DFT results

[HISS] Zr3PtCu2Al3 (P31m): density of states within about 0.4 eV of the Fermi level = 0.365 states/eV per atom
[vdW-DF2] tetragonal LiKSe (P4/nmm, tetragonal): volume = 25.7 Å³/atom; vs experimental value: volume = 24.62 Å³/atom (diffraction)
[r2SCAN+SOC] rutile WO₂ (P4₂/mnm, tetragonal): density of states within about 0.4 eV of the Fermi level = 0.266 states/eV per atom
[DFT (r2SCAN)] cubic BiSnAg₄ (F-43m, cubic), neutral silver vacancy, 24-atom cell: mean outward shift of the defect site's first shell of neighbours = -0.087 Å, largest shift of a host atom = 0.332 Å
[r2SCAN+SOC] hexagonal BiInAu (P6₃mc, hexagonal), (11-20) face, 9.0 Å film: computed band gap = 0.00 eV
[optB88-vdW] hcp Al (P6₃/mmc, hexagonal), cobalt on a lattice site, 1 in 36 (remark: doubtful): density of states within about 0.4 eV of the Fermi level = 0.399 states/eV per atom
[DFT (PBEsol)] orthorhombic Pt₂CoFe (Pmmm, orthorhombic): bulk modulus = 239 GPa
[DFT (r2SCAN)] tetragonal NbScSi (I4/mmm, tetragonal), (100) face, 5.7 Å film: mean distance to the nearest neighbour = 2.715 Å, distance between the film's outermost nuclei = 4.090 Å, shortest distance between two atoms = 2.668 Å
[DFT (r2SCAN)] CaCu2SiS4 (I-42m), neutral Ar interstitial, 32-atom cell: largest shift of a host atom = 1.818 Å
[DFT (r2SCAN)] rhombohedral AlCu₆ (R-3m, rhombohedral), (0001) face, 14.3 Å film: surface energy = 1.60 J/m2
[PET-MAD-S 1.6 (machine-learned potential)] monoclinic Bi₃Pd₈P (Cm, monoclinic) (remark: doubtful: it relaxed to a cell whose proportions differ from the given one's by over 8%): volume = 18.1 Å³/atom
[DFT (r2SCAN)] Ba3Pb5 (Cmcm), (110) surface, 14.0 Å film: density of states within about 0.2 eV of the Fermi level = 0.482 states/eV per atom